{"compound": "tetragonal CaY2GaO", "space_group": "P4/mmm, #123", "method": "r2SCAN meta-GGA", "density of states within about 0.4 eV of the Fermi level [states/eV per atom]": 0.410, "shear modulus (Hill average) [GPa]": 57.85, "Young's modulus (Hill average) [GPa]": 139.9, "elastic constant C11 [GPa]": 170.7, "elastic constant C12 [GPa]": 45.61, "elastic constant C13 [GPa]": 36.13}
{"compound": "tetragonal RhPdBi4", "space_group": "P4/mmm, #123", "method": "DFT (PBEsol)", "bulk modulus [GPa]": 92}
{"compound": "trigonal Au4In3Sn2Sb", "space_group": "P3m1, #156", "system": "neutral vacancy on the indium sublattice (V_{In}) (site 1 of 3), cell size N_atoms = 30", "method": "DFT (PBEsol)", "density of states within about 0.4 eV of the Fermi level [states/eV per atom]": 0.396}
{"compound": "tetragonal SrIn8", "space_group": "I4/mmm, #139", "system": "neutral vacancy on the indium sublattice (V_{In}) (next to 11 In and 1 Sr), 27-atom cell, In-rich growth conditions", "method": "DFT-LDA", "remark": "doubtful: it includes the strain energy of another functional's geometry", "formation energy [eV]": 0.53}
{"compound": "D022 TiAl3", "space_group": "I4/mmm, #139", "system": "tungsten incorporated on the titanium sublattice (W_{Ti}), substituted fraction x = 1/9", "method": "rev-vdW-DF2", "remark": "doubtful: it includes the strain energy of another functional's geometry", "substitution energy [eV]": 0.77}
{"compound": "tetragonal SrGaAlS4", "space_group": "P4/nbm, #125", "method": "HSE06 hybrid DFT", "calculated smallest direct gap [eV]": 4.082, "hole mass (harmonic mean over directions) [m_e]": 0.859}
{"compound": "B-V2O5", "system": "carbon incorporated on the oxygen sublattice (C_{O}) (site 1 of 3), x_C = 10%", "method": "HSE06 hybrid DFT", "calculated widest gap near the Fermi level [eV]": 1.133, "calculated gap between filled and empty levels [eV]": 1.133, "net spin moment of the cell [μB]": 2, "measured": "undoped V2O5 (orthorhombic, Pmmn): optical gap = 2.2 eV (single crystal, optical absorption edge)"}
{"compound": "tetragonal TaPt8(001)", "space_group": "I4/mmm, #139", "system": "thickness t = 7.8 Å", "method": "r2SCAN meta-GGA", "surface energy [J/m²]": 2.37}
{"compound": "cubic Rh6Al2B(111)", "space_group": "Fm-3m, #225", "system": "thickness t = 4.5 Å", "method": "PBEsol+DMFT", "largest lasting moment of a d shell in the paramagnet [μB]": 0.185, "largest instantaneous moment of a d shell [μB]": 1.232, "mass enhancement of the quasiparticles": 1.264}
{"compound": "NbPd", "space_group": "C2/m", "system": "(100) surface, 18.1 Å film", "method": "DFT (PBEsol)", "surface energy [J/m²]": 2.02}
{"compound": "hexagonal ordered Mg0.5Zn0.5O", "space_group": "P63mc, #186", "system": "neutral copper in an interstitial position (Cu_{i}), cell size N_atoms = 32", "method": "mTASK", "calculated widest gap near the Fermi level [eV]": 2.544, "calculated gap between filled and empty levels [eV]": 0.000, "measured": "Mg0.5Zn0.5O (alloy, P63mc): band gap = 4.5 eV (film)"}
{"compound": "hexagonal Au3Cu2Zn3", "space_group": "P-62m, #189", "system": "palladium incorporated on the gold sublattice (Pd_{Au}), substituted fraction x = 1/9", "method": "r2SCAN+SOC", "substitution energy [eV]": -0.56}